When In4GaAlN3As3 (Cm, No. 8) (at a pressure of 15 GPa) is calculated with rMS-RPBEl (remark: doubtful: the cell's symmetry or starting geometry may have kept it from a lower structure), the electronic density of states near the Fermi level (within about 0.4 eV) is 0.189 states/eV per atom.

When Sc2CrAuC (Cmmm, No. 65) (magnetic moments in a 120° spiral) is calculated with WC, the electronic density of states near the Fermi level (within about 0.4 eV) is 0.683 states/eV per atom and the maximum local spin moment is 2.072 μB.

When Ta4ReTe10 (Cm, No. 8) (ε_biax = -2% in the (001) plane) is calculated with HSE06, the electronic density of states near the Fermi level (within about 0.4 eV) is 0.348 states/eV per atom.

When Pb4Hg2SeTe5 (Cm, No. 8) is calculated with HSE06, the computed VBM–CBM gap is 1.02 eV.

When Zr4CrN5 (R-3m) (+3.6% uniaxial strain along [0001]) is calculated with PET-OMat-S (machine-learned potential), the cell volume per atom is 11.6 A^3/atom.

When ZrTi3B2 (P-1, No. 2) is calculated with PBEsol, the computed VBM–CBM gap is 0.00 eV.

When MoO3-II (P21/m, No. 11) (shear strain of +4.5% between the [100] and [010] directions) is calculated with r2SCAN, the computed direct band gap is 3.129 eV. Experimentally, MoO3 (orthorhombic alpha-MoO3, Pnma) has a smallest direct gap of 3.2 eV (nanostructure, diffuse reflectance spectroscopy).

When Ta5Pb (Cmmm, No. 65) is calculated with PET-MAD-S 1.6 (machine-learned potential), the cell volume per atom is 18.8 A^3/atom.

We ran TASK on AgCu2PTe4 (Ama2) and found that its electronic density of states near the Fermi level (within about 0.4 eV) is 0.428 states/eV per atom.

We ran vdW-DF2 on C18Br6 (Fdd2, No. 43) (at a pressure of 4.5 GPa) and found that its computed VBM–CBM gap is 1.24 eV.

When CaAs4 (P21/c, No. 14) is calculated with LDA, the average electron effective mass is 0.47 m0.

When Hf2Zr3N4 (P-3m1) (at 6 GPa) is calculated with r2SCAN (remark: doubtful), the electronic density of states near the Fermi level (within about 0.2 eV) is 0.375 states/eV per atom.

When Ti10B5CSi4 (Pm, No. 6) (+1% uniaxial deformation along [100]) is calculated with r2SCAN+D3(BJ), the cell volume per atom is 13.1 A^3/atom.

We ran HSE06 on Hg3Zn4Te7 (R3m, No. 160) (ordered R3m structure with 14% unlike-atom pairs) and found that its computed VBM–CBM gap is 0.63 eV.

When Cs2SnF6 (Fm-3m, No. 225) is calculated with PBEsol, the G_VRH is 6.30 GPa, the polycrystalline Young's modulus (Hill) is 16.52 GPa, the elastic stiffness c11 is 22.97 GPa, the elastic stiffness c12 is 10.41 GPa and the elastic stiffness c44 is 6.31 GPa.

When Co7Pt (Fmm2, No. 42) is calculated with PBEsol, the formation energy per atom is -0.02 eV per atom.

When Nb3TeI7 (P3m1) is calculated with rev-vdW-DF2, the computed VBM–CBM gap is 0.44 eV.

We ran AM05 on BaCu3InS4 (Ama2, No. 40) (remark: doubtful) and found that its harmonic mean of the directional hole effective masses is 0.894 m0.

When AlGaNb2O8 (Cm) (+0.5% uniaxial strain along [001]) is calculated with PET-MAD-S 1.6+D3(BJ) (machine-learned potential), the cell volume per atom is 12.1 A^3/atom.

When Ge10SiC (Cm, No. 8) is calculated with PET-OMAD-S (machine-learned potential), the θ_D from the mean sound velocity is 352.7 K.

When ramsdellite TiO2 (Pnma) (-1.5% uniaxial strain along [010]) is calculated with GFN1-xTB (tight binding), the computed direct band gap is 2.026 eV. When unstrained TiO2 (anatase, I41/amd) is measured, the smallest direct gap is 3.98 eV (experiment quoted from earlier work).

When PdSe (Fm-3m, No. 225) is calculated with r2SCAN+rVV10, the electronic density of states near the Fermi level (within about 0.2 eV) is 0.546 states/eV per atom, the mean Fermi speed is 9.706 10⁵ m/s and the total energy with respect to the R-3m structure is -32.09 meV atom⁻¹.

We ran MACE-MPA-0 (machine-learned potential) on ZrNi5Ag2 (I4/mmm, No. 139) and found that its softest optical mode frequency at q = 0 (negative if unstable) is 91.80 cm^-1.

When SrAgAl (P-62m, No. 189) is calculated with HSE06, the electronic density of states near the Fermi level (within about 0.2 eV) is 0.467 states/eV per atom.